Simulation summary

compound	symmetry	theory	result	observed
spinel AlV2O4	Fd-3m	DFT (r2SCAN)	density 4.57 g/cm³; energy above competing phases -53 meV/atom; cohesive energy 6.30 eV/atom; states at Fermi level 0.16 per eV per atom	-
LaAlSiH	P4/nmm	DFT (r2SCAN)	volume 17.6 Å³ per atom	-
NiPd3Be	P4mm	DFT (r2SCAN)	volume 12.6 Å³ per atom	-
Cs2SnF6	P-3m1	hybrid DFT (HSE06)	volume 20.2 Å³ per atom	-
Li4BaI5	P4/nmm	DFT (r2SCAN)	density 4.16 g/cm³; energy above competing phases 79 meV/atom; cohesive energy 2.84 eV/atom	-
Ra2BaMoO6	I4/m	hybrid DFT (HSE06)	calculated band gap 3.35 eV	-
Cr2TaO6	P21	r2SCAN+U	density 6.77 g/cm³	-
CrVO5	Cc	r2SCAN+U	calculated band gap 0.24 eV	-
MgFe2F6	C2/m	DFT (PBE)	largest atomic moment 3.44 μB; magnetisation 0.00 T; lead of parallel spins over the best other order -0.9 meV per magnetic atom	-
Fe5Co4Ga	P4/mmm	DFT (r2SCAN)	formation energy -0.15 eV per atom	-
AlWO4	C2/m	DFT (r2SCAN)	volume 9.9 Å³ per atom	volume = 9.78 Å³/atom (diffraction)
Cs3Au(N3)2	P4/nbm	r2SCAN+rVV10	formation energy -0.26 eV per atom	-